We ran r2SCAN+rVV10 on RbScBr3 in No. 194 and found that its V/N is 30.5 Å3/atom. When CaScMoO4 in No. 62 is calculated with r2SCAN+U, the V/N is 11.8 Å3/atom. We ran r2SCAN on LuGaO3 in No. 62 and found that its V/N is 11.8 Å3/atom. When ThPtP in No. 109 is calculated with r2SCAN, the V/N is 20.5 Å3/atom. In the lab, BaPt (P63/mmc) shows a volume of 30.01 Å³/atom (293 K, diffraction). When BaPt in No. 62 is calculated with r2SCAN, the V/N is 29.5 Å3/atom. When LiAlSe2 in I-42d is calculated with r2SCANh, the V/N is 23.2 Å3/atom. When GdAg4Ge2 in No. 65 is calculated with r2SCAN, the V/N is 19.1 Å3/atom. We ran r2SCAN on Li2BaGe2 in No. 139 and found that its V/N is 23.2 Å3/atom. When KAlTe2 in No. 122 is calculated with HSEsol, the V/N is 35.2 Å3/atom. We ran r2SCAN+rVV10 on ZrNH in No. 216 and found that its V/N is 10.4 Å3/atom. We ran r2SCAN+U on Ba3Co2FeO8 in P21/m and found that its V/N is 14.1 Å3/atom. We ran r2SCAN on TiNbO2 in P4mm and found that its V/N is 11.8 Å3/atom. We ran HSE06 on lithium gadolinium tungstate (LiGdW2O8) in No. 13 and found that its V/N is 11.8 Å3/atom. Experiment gives Zr3Ni3Sb4 (I-43d) a volume of 18.60 Å³/atom (295 K, diffraction). We ran PBE on Zr3Ni3Sb4 in No. 220 and found that its V/N is 19.1 Å3/atom. We ran HSEsol on RbCdP in No. 109 and found that its V/N is 27.5 Å3/atom. When NaBaLuCl6 in No. 146 is calculated with PBE, the V/N is 33.2 Å3/atom. We ran r2SCAN+U on Cs3CoO3(O2) in C2/m and found that its V/N is 22.4 Å3/atom. When KLi2TaS4 in No. 40 is calculated with r2SCAN+rVV10, the V/N is 25.9 Å3/atom. When Ca3Ga2P4 in No. 58 is calculated with r2SCAN, the V/N is 22.1 Å3/atom. When defect chalcopyrite zinc thiogallate is calculated with vdW-DF3-opt2, the V/N is 20.7 Å3/atom. We ran r2SCAN on BaLa2ThO6 in P-3m1 and found that its V/N is 16.9 Å3/atom. We ran HSEsol on Sr3SbBr3 in No. 167 and found that its V/N is 33.4 Å3/atom. We ran r2SCAN on GaAl(BO3)2 in C2 and found that its V/N is 8.2 Å3/atom. We ran r2SCAN on K3Li2CuS3 in No. 59 and found that its V/N is 21.0 Å3/atom.